Calculated properties

Experimentally, GaS (P63/mmc) has an ionisation energy of 6.5 eV (ultraviolet photoemission in ultrahigh vacuum). At the r²SCAN+rVV10 level, the (0001) surface of GaS (gallium(II) sulfide) [R3m] (S-terminated, with Ga beneath, from the bulk band edges) shows an ionization potential (IP) of 5.78 eV.